First-principles data

According to r²SCAN, orthorhombic Ba₂LaCu₃O₇ (space group No. 47) has a lattice constant a of 3.881 Å, a lattice constant b of 3.926 Å, a lattice constant c of 11.76 Å, a density of 6.638 g/cm³, a mean distance to the nearest neighbour of 2.105 Å and a shortest distance from O to its first shell of neighbours of 1.854 Å. Experimentally, Ba2LaCu3O7 (Pmmm) has a = 3.897, b = 3.934, c = 11.791 Å (X-ray powder diffraction, on the paper's own axes).

At the PBE+U level, GdRuCo3B (space group P6/mmm) shows a lattice constant a of 5.042 Å and a lattice constant c of 7.048 Å.

According to PBE+D3(BJ), Nb2O5 (space group P21/m) (-2.4% uniaxial strain along [100]) has a lattice constant a of 6.526 Å, a lattice constant b of 3.822 Å, a lattice constant c of 7.113 Å, a density of 4.976 g/cm³, a mean distance to the nearest neighbour of 1.843 Å and a shortest distance from O to its first shell of neighbours of 1.716 Å. In experiments on unstrained Nb2O5 (phase not stated), the density is 4.47 g/cm³ (theoretical (fully dense)).

According to r²SCAN, orthorhombic HfZr₃Ti₂N₆ (space group No. 38) (+3% biaxial strain in the (001) plane) has a lattice constant a of 4.619 Å, a lattice constant b of 4.618 Å, a lattice constant c of 13.28 Å, a density of 7.411 g/cm³, a mean distance to the nearest neighbour of 2.158 Å and a shortest distance from N to its first shell of neighbours of 2.114 Å.

According to GGA-PBEsol, hexagonal LaRu₃Si₂ (space group No. 191) (+3% biaxial strain in the (0001) plane) has a lattice constant a of 5.778 Å, a density of 8.363 g/cm³, a mean distance to the nearest neighbour of 2.547 Å, a shortest distance from Ru to its first shell of neighbours of 2.390 Å, a longest distance from Ru to its first shell of neighbours of 2.390 Å and a strain normal to the (0001) plane of -4.750 %. As measured, unstrained LaRu3Si2 (P6/mmm) has a = 5.676, c = 3.558 Å (powder XRD at room temperature).

At the GGA-PBEsol level, rhombohedral V₂O₃ (space group No. 166) (-0.8% biaxial strain in the (0001) plane) shows a lattice constant a of 5.976 Å, a lattice constant c of 8.875 Å, a density of 2.720 g/cm³, a mean distance to the nearest neighbour of 1.754 Å, a shortest distance from V to its first shell of neighbours of 1.754 Å and a longest distance from V to its first shell of neighbours of 1.754 Å. Experiment gives unstrained V2O3 (karelianite, R-3c) a density of 5.021 g/cm³.

According to GGA-PBEsol, hexagonal Na₂LiSbO₄ (space group No. 187) has a lattice constant a of 3.602 Å, a lattice constant c of 9.233 Å, a density of 3.820 g/cm³, a mean distance to the nearest neighbour of 2.066 Å, a shortest distance from Sb to its first shell of neighbours of 1.871 Å and a longest distance from Sb to its first shell of neighbours of 2.080 Å.

According to GGA-PBEsol, monoclinic ordered Ga₀.₇₅Al₀.₂₅N (space group No. 6) (at 4 GPa) has a lattice constant a of 5.112 Å, a lattice constant b of 3.146 Å, a lattice constant c of 5.445 Å, a density of 5.541 g/cm³, a mean distance to the nearest neighbour of 1.907 Å and a shortest distance from Al to its first shell of neighbours of 1.883 Å.